Calculations on anatase HfO2 with vdW-DF yield an atomic volume of 14.5 A^3/atom. Measurements on HfO2 (P21/c) find a volume of 11.53 Å³/atom (diffraction).
With DFT (PBE), we obtain for CuIn [P-6m2, no. 187] an atomic volume of 18.2 A^3/atom.
Calculations on MgMo4Al [C2/m, no. 12] ((001) biaxial strain, ε = -2.4%) with DFT (PBEsol) yield an atomic volume of 15.5 A^3/atom.
With DFT-LDA, we obtain for Ni6BSi2 [P-62m] an atomic volume of 9.7 A^3/atom. Measurements on it find a volume of 10.38 Å³/atom (diffraction).
With CHGNet 0.3.0 (machine-learned potential), we obtain for Li4CoZnIn2 [R3m, no. 160] ((10-10) biaxial strain, ε = -0.8%) an atomic volume of 15.6 A^3/atom.
Calculations on Ba2ZrTiO6 [P4/mmm, no. 123] (under uniaxial strain of -1.6% in the [110] direction) with DFT (PBEsol) yield an atomic volume of 13.5 A^3/atom.
With r2SCAN meta-GGA, we obtain for Mg3Se2Te [P63mc, no. 186] an atomic volume of 28.6 A^3/atom.
Calculations on Hg5Se2Te3 [R3m] (+1% biaxial strain in the (001) plane) with DFT (PBEsol) yield an atomic volume of 33.5 A^3/atom.
With MACE-MPA-0 (machine-learned potential), we obtain for V2Nb2MoC5 [R-3m, no. 166] an atomic volume of 10.3 A^3/atom.
With DFT (PBE), we obtain for CdInAlO4 [Imma, no. 74] ((001) biaxial strain, ε = +1.2%) an atomic volume of 12.7 A^3/atom.
With PET-OMat-S (machine-learned potential), we obtain for PtHg4 [Im-3m, no. 229] an atomic volume of 25.9 A^3/atom. As measured, PtHg4 (Im-3m) has a volume of 23.83 Å³/atom (diffraction).
Calculations on BiTe [Fm-3m, no. 225] ((110) biaxial strain, ε = +0.5%) with PET-OMAD-S (machine-learned potential) yield an atomic volume of 32.6 A^3/atom. Experimentally, unstrained BiTe (Fm-3m) has a volume of 33.85 Å³/atom (diffraction).